DFT results

BaCdCu₂P₂ in P3̄m1, trigonal, lattice parameters set to BaMgCu₂P₂ values by PBEsol (remark: without LO-TO splitting) => highest-frequency Γ mode without LO–TO splitting 272 1/cm
V₅Ni in Cmmm, orthorhombic, lattice parameters set to V₅Pt values by r2SCAN (remark: without LO-TO splitting) => highest-frequency Γ mode without LO–TO splitting 278 1/cm
SnGeSi in C2/m, monoclinic, ε_biax = -2.4% in the (100) plane by HSE06 (remark: without LO-TO splitting) => highest-frequency Γ mode without LO–TO splitting 472 1/cm
In₄P₃Sb in Pmm2, orthorhombic, lattice parameters set to In₄As₃Sb values by GFN1-xTB (tight binding) (remark: without LO-TO splitting) => highest-frequency Γ mode without LO–TO splitting 307 1/cm
K₂ZnCl₄ (potassium tetrachlorozincate) in I4/mmm, tetragonal by BEEF-vdW (remark: without LO-TO splitting) => highest-frequency Γ mode without LO–TO splitting 208 1/cm
beta-cristobalite SiO2 in I-42d, +1% uniaxial strain along [100] by PBEsol (remark: without LO-TO splitting) => highest-frequency Γ mode without LO–TO splitting 1116 1/cm [observed: unstrained SiO2 (P42/mnm): highest zone-centre phonon = 966.2 cm⁻¹ (Raman)]
Mg₂C₃ (magnesium sesquicarbide) in C2/m, monoclinic, ε_biax = -1.5% in the (100) plane by PET-MAD-S 1.6 (machine-learned potential) (remark: without LO-TO splitting) => highest-frequency Γ mode without LO–TO splitting 1755 1/cm
Sr₂MnSnO₆ in I4/m, tetragonal, ε_biax = -2.4% in the (001) plane by PET-OMat-S (machine-learned potential) (remark: without LO-TO splitting) => highest-frequency Γ mode without LO–TO splitting 739 1/cm
GaAlAsSb in Pmc2₁, orthorhombic by PBEsol (remark: without LO-TO splitting) => highest-frequency Γ mode without LO–TO splitting 347 1/cm
Ti₂Mo₂C₃ in C2/m, monoclinic, ε_biax = +1.5% in the (001) plane by PET-OMat-S (machine-learned potential) (remark: without LO-TO splitting) => highest-frequency Γ mode without LO–TO splitting 708 1/cm
YFI₂ in P6₃/mmc, hexagonal, ε_biax = -1.5% in the (112̄0) plane by rVV10 (remark: without LO-TO splitting) => highest-frequency Γ mode without LO–TO splitting 291 1/cm
Ti6O in P-31m, +2% uniaxial strain along [11-20], other dimensions held by GFN1-xTB (tight binding) (remark: without LO-TO splitting) => highest-frequency Γ mode without LO–TO splitting 309 1/cm
MoRu2Cu in P4/mmm by PBEsol (remark: without LO-TO splitting) => highest-frequency Γ mode without LO–TO splitting 228 1/cm
AuPO₄ (gold(III) phosphate) in I4̄, tetragonal by r2SCAN (remark: without LO-TO splitting) => highest-frequency Γ mode without LO–TO splitting 1014 1/cm
TaMoSiC₃ in P3m1, trigonal by r2SCAN (remark: without LO-TO splitting) => highest-frequency Γ mode without LO–TO splitting 739 1/cm
Pt₂Pd₃ in I4/mmm, tetragonal, under biaxial strain of +1.5% in the (110) plane, other dimensions fixed by EAM (force field) (remark: without LO-TO splitting) => highest-frequency Γ mode without LO–TO splitting 178 1/cm